First-principles data

Q: What does collision theory for hard spheres 5 Å across give for the gas-phase oxidative addition Rh(EtCp) + Si2H6 → Rh(EtCp)(SiH3)2 (remark: not checked against measurements; no saddle was found, and the real rate may be far lower; needs a change of spin, so may be far slower; may be far slower at low pressure)?
A: The decadic logarithm of an upper limit on the high-pressure rate constant k∞ (cm³ molecule⁻¹ s⁻¹) on the triplet potential energy surface at 100 °C is -9.5, the decadic logarithm of an upper limit on the high-pressure rate constant k∞ (cm³ molecule⁻¹ s⁻¹) on the triplet potential energy surface at 200 °C is -9.4, the decadic logarithm of an upper limit on the high-pressure rate constant k∞ (cm³ molecule⁻¹ s⁻¹) on the triplet potential energy surface at 300 °C is -9.4 and the decadic logarithm of an upper limit on the high-pressure rate constant k∞ (cm³ molecule⁻¹ s⁻¹) on the triplet potential energy surface at 400 °C is -9.4.

Q: What does PBE0-D3(BJ)//ωB97X-D3(BJ) give for the gas-phase dissociative ionization e⁻ + BH → B⁺ + H + 2 e⁻ (remark: not checked against measurements)?
A: The thermochemical threshold at 0 K is 11.99 eV.

Q: What does rev-vdW-DF2 give for CH3CH2CH2C* → CH3CH2CHC* + H* on Al/Rh-terminated RhAl(110) (remark: this method missed its lab check)?
A: The activation energy (Ea) relative to the adsorbed reactant state is 0.48 eV.

Q: What does DFT (r2SCAN) give for interstitial H in amorphous In-W oxide (In:W = 14:1) (charge +1, as a hydroxyl whose O is bonded to W at 2.08 Å, In at 2.21 Å, with the next O 2.35 Å from H) (remark: a learned potential made the glass; this method's wavenumbers just missed their lab check)?
A: The harmonic O–H stretch wavenumber is 3767 cm^-1, the r(O–H) is 0.965 angstrom and the Bader charge of H is 0.59 e.

Experimentally, Ni3Si (Pm-3m) has a = 3.504 Å.
Q: What does DFT (PBEsol) give for beta1-trinickel silicide?
A: The lattice parameter a is 3.461 angstrom.

Q: What does r2SCAN ΔSCF on r2SCAN+rVV10 geometries give for a Ti atom (bonded to 4 N, and to Al of the surface) of intact adsorbed Ti(NMe2)4 on bare RuAl (110) substrate (areal coverage of 1.00 per square nanometer) (remark: its lab check passed, but had no case like this; its calibration, in a metal, may not carry over; less sure for a transition metal in a compound)?
A: The Ti 2p3/2 core-level binding energy relative to EF (calibrated against one experimental peak) is 455.12 eV.

Task: estimate the HSE06 on r2SCAN geometries result for a Zn atom (neighbours O at 1.95, 1.96, 2.05 and 2.18 Å; H at 1.83 Å; nearest metal Zn at 2.76 Å; 1.83 Å from the defect) at an O vacancy holding one H (charge -1; as H on metal; the missing O was bonded to 3 In and 1 Zn; nearest metals In at 1.7 Å, In at 2.3 Å, In at 2.5 Å, In at 2.5 Å and Zn at 3.5 Å) in amorphous In-Zn oxide (In:Zn = 1:1) (remark: such values missed their lab check; a learned potential made the glass; it may ionize in a larger cell; metals trap two of the electrons, and in HSE06 such forms are almost never as stable as charge +1).
Answer: ⁶⁷Zn quadrupole coupling constant (C_Q) -11.5 MHz and asymmetry ηQ of the quadrupole coupling tensor 0.80

Task: estimate the PBE0-D3(BJ)/SMD//B3LYP-D4 result for the aqueous cleavage of the Zr-O bond of ZrF3-OZr(OH)3 (a cluster model of ZrO2) by H2O2 (keeping its O-O bond) (3 further explicit waters, etchant at 1 mol/L, a path on which the metal first binds the new group) (remark: this method missed its lab check; includes the metal's uptake of water; the metal may hold too few waters; forms with a further bridge, which can be much lower, were left out).
Answer: Gibbs energy ΔG of the 2-fold H-transfer transition state TS4 referenced to the separate reactants at 25 °C -45.1 kJ/mol, Gibbs energy of the fourth intermediate relative to the separated reactants (with the bond whole and a new group other than water on the metal, 25 °C) -48.0 kJ/mol, ΔG(TS5, Zr-O breaking) at 25 °C relative to separated reactants -43.5 kJ/mol and relative Gibbs energy of the post-reaction complex (25 °C, separated reactants as zero) -74.1 kJ/mol

Task: estimate the DFT (r2SCAN) result for an O atom (bonded to 1 In, 1 Ga and 2 Zn; 2.25 Å from the defect) at interstitial H (charge -1; as H on metal; nearest metals Zn at 1.6 Å, Ga at 2.0 Å, Zn at 2.2 Å, Zn at 2.8 Å and Ga at 2.9 Å) in a-InGaZnO4 (cooling rate 3 K/ps) (remark: such values missed their lab check; a learned potential made the glass; usually not the lowest form at this charge; the sign means little, as η is near 1).
Answer: ¹⁷O C_Q -1.47 MHz and asymmetry ηQ of the quadrupole coupling tensor 0.93

Task: estimate the optB88-vdW//rev-vdW-DF2 result for the elementary step NH3(ad) → NH2(ad) + H(ad) on acac-modified Rh(111) (ligand density 1.3 nm⁻²) (1.57 nm² cell, acac: acetylacetonate) (remark: the same calculation in rev-vdW-DF2 missed its lab check on clean surfaces' barriers; the clean surface's cell may differ in width).
Answer: ΔΔE_TS (covered − clean, each vs. gas phase) -0.13 eV

Task: estimate the PBE0-D3(BJ)//ωB97X-D3(BJ) result for electron-impact ion-pair formation from gas-phase CF3SO3H giving rearranged CF3SO3⁺ and H⁻ (parent molecule: trifluoromethanesulfonic acid) (remark: not checked against measurements).
Answer: thermochemical threshold at 0 K 12.51 eV

Task: estimate the RPBE//rev-vdW-DF2 result for the reaction cyclo[CH2CH2CHCHCH]* → CpH* + H* on Si-terminated hexagonal MoSi2(10-11).
Answer: activation energy (Ea) relative to the adsorbed reactant state 0.90 eV